Calculated properties

Q: What does hybrid DFT (HSE06) give for tetragonal Ni2Nb5 (#139) (external pressure of 4 GPa)?
A: The atomic volume is 15 A^3/atom.

Q: What does PET-OMat-S (machine-learned potential) give for tetragonal Fe2LaSrO5 (#123)?
A: The polycrystalline shear modulus in the Voigt-Reuss-Hill approximation is 49.73 GPa, the Young's modulus E in the Hill approximation is 130.3 GPa, the single-crystal elastic constant C11 is 196.0 GPa, the single-crystal elastic constant C12 is 133.6 GPa, the single-crystal elastic constant C13 is 62.18 GPa and the single-crystal elastic constant C33 is 154.5 GPa.

Q: What does rev-vdW-DF2 give for tetragonal Sn3MgO4 (#99) (remark: without LO-TO splitting)?
A: The highest phonon wavenumber at q = 0 (without LO–TO splitting) is 625 cm-1.

Task: estimate the PBEsol+U result for Zn2CrAl3O8 (R-3m).
Answer: electron band mass 0.36 mₑ

Task: estimate the DFT (LDA) result for CrAs2Se6 (R3) (+2.4% biaxial strain in the (0001) plane) (remark: doubtful: the run may have ended in a false, metastable or unconverged electronic or spin state).
Answer: N(E) within ~0.2 eV of EF 1.149 states/eV per atom and maximum site-projected spin moment 0.000 μ_B

Task: estimate the LDA+U result for trigonal ZnEu2H6 (#164).
Answer: net magnetization 1.6 μB/atom

Task: estimate the DFT (r2SCAN) result for monoclinic InSbP2O8 (#12).
Answer: ΔHf -2.0 eV/atom

Task: estimate the PET-OMAD-S (machine-learned potential) result for NaLiGaSbS4 (P2/m).
Answer: lowest zone-center optical phonon frequency (negative if imaginary) 73.62 cm-1

Q: What does PET-OMAD-S (machine-learned potential) give for ZrCuAl (Imma) (-3% uniaxial strain along [010])?
A: The atomic volume is 16 A^3/atom.

Q: What does SevenNet-l3i5 (machine-learned potential) give for rhombohedral Pd7Nb6 (#166)?
A: The atomic volume is 17 A^3/atom.

Q: What does GAM give for orthorhombic Cd4CuMnSc2 (#38)?
A: The N(E) within ~0.2 eV of EF is 0.669 states/eV per atom, the spin polarization near the Fermi level is -16.17 % and the maximum site-projected spin moment is 3.745 μ_B.

Task: estimate the DFT (r2SCAN) result for orthorhombic Ni5Nb2Ta2 (#71) (at the lattice parameters of Ta2Nb2Ir5).
Answer: bulk modulus B 90 GPa

Task: estimate the DFT (r2SCAN) result for tetragonal SnPbAl2Rb2 (#99).
Answer: crystallographic density Dx 4.624 g/cm³, mean distance to the closest neighbouring atom 3.114 Å, lattice parameter along the a axis 4.678 Å, unit cell dimension c 9.039 Å and average Al-site bond length (12 nearest neighbors) 3.361 Å

Q: What does BEEF-vdW give for tetragonal InTe (biaxially strained by -0.8% in the (100) plane)?
A: The atomic volume is 35 A^3/atom.
In the lab, unstrained InTe (Fm-3m) shows a volume of 29.22 Å³/atom (diffraction).

Task: estimate the PET-OMAD-S (machine-learned potential) result for orthorhombic ordered Hg0.75Mg0.25S (#38) (remark: without LO-TO splitting).
Answer: highest phonon wavenumber at q = 0 (without LO–TO splitting) 331 cm-1

Q: What does rev-vdW-DF2 give for trigonal Pt4NbS4Se6 (#156)?
A: The calculated band gap is 0.0 eV.

Q: What does DFT (PBEsol) give for Sr3CaO4 (Cmmm)?
A: The bulk modulus B is 98 GPa.

Q: What does DFT (PBEsol) give for MnPd4 (P-1) (+1% uniaxial strain along [010], other dimensions held)?
A: The N(E) within ~0.4 eV of EF is 1.094 states/eV per atom, the maximum site-projected spin moment is 3.830 μ_B, the energy difference ΔE with respect to the unstrained lattice is 1.218 meV/atom and the uniaxial tensile stress (negative in compression) is 2.772 GPa.

Task: estimate the LAK result for tetragonal Au4ScAs2 (#136).
Answer: N(E) within ~0.4 eV of EF 0.337 states/eV per atom

Q: What does RPA@r2SCAN give for trigonal Zr2C (#164)?
A: The ΔHf is -0.7 eV/atom.

Q: What does SevenNet-0+D3(BJ) (machine-learned potential) give for trigonal SnP2O6F2 (#147)?
A: The ΔHf is -2.2 eV/atom.

Q: What does DFT (r2SCAN) give for tetragonal NiO2 (#141)?
A: The calculated band gap is 0.0 eV.

Task: estimate the DFT (PBEsol) result for Hf2FeCd (P4/mmm) (remark: doubtful).
Answer: mean distance to the closest neighbouring atom 2.758 Å, lattice parameter along the a axis 3.047 Å, unit cell dimension c 7.622 Å and average Cd-site bond length (12 nearest neighbors) 3.091 Å

Q: What does SevenNet-l3i5 (machine-learned potential) give for Cd2NiO3 (P-3m1)?
A: The polycrystalline shear modulus in the Voigt-Reuss-Hill approximation is 46.09 GPa, the Young's modulus E in the Hill approximation is 126.2 GPa, the single-crystal elastic constant C11 is 213.8 GPa, the single-crystal elastic constant C12 is 128.7 GPa, the single-crystal elastic constant C13 is 128.6 GPa and the single-crystal elastic constant C33 is 256.9 GPa.

Task: estimate the DFT (PBEsol) result for orthorhombic FeRe5 (#65).
Answer: calculated band gap 0.0 eV

Q: What does DFT (PBEsol) give for monoclinic Li4Y4Se3STe4 (#6)?
A: The calculated direct gap Eg,dir is 1.737 eV.

Q: What does DFT (r2SCAN) give for Rb2MnBr4 (Fmmm) (+1% uniaxial strain along [001])?
A: The hole conductivity effective mass (directional harmonic mean) is 1.746 mₑ, the maximum site-projected spin moment is 4.467 μ_B, the energy difference ΔE with respect to the unstrained lattice is 0.390 meV/atom and the uniaxial tensile stress (negative in compression) is 0.302 GPa.

Task: estimate the DFT (r2SCAN) result for monoclinic ordered SrMg0.5Hg1.5 (#8).
Answer: average Hg-site bond length (4 nearest neighbors) 3.007 Å

Q: What does DFT (PBEsol) give for orthorhombic PtRu5CoNb5 (#44)?
A: The N(E) within ~0.4 eV of EF is 0.922 states/eV per atom.

Task: estimate the rSCAN result for cubic Sn2Ru (#225).
Answer: atomic volume 21 A^3/atom
Experiment gives Sn2Ru (I4/mcm) a volume of 19.37 Å³/atom (diffraction).

Task: estimate the r2SCAN-L result for orthorhombic Mn2B (#70) (sheared by +1.2% between the [001] and [100] axes).
Answer: N(E) within ~0.4 eV of EF 0.997 states/eV per atom

Task: estimate the DFT (PBEsol) result for InN (sheared by +4.5% between the [11-20] and [1-100] axes).
Answer: energy difference ΔE with respect to the unstrained lattice 5.211 meV/atom and shearing stress 2.419 GPa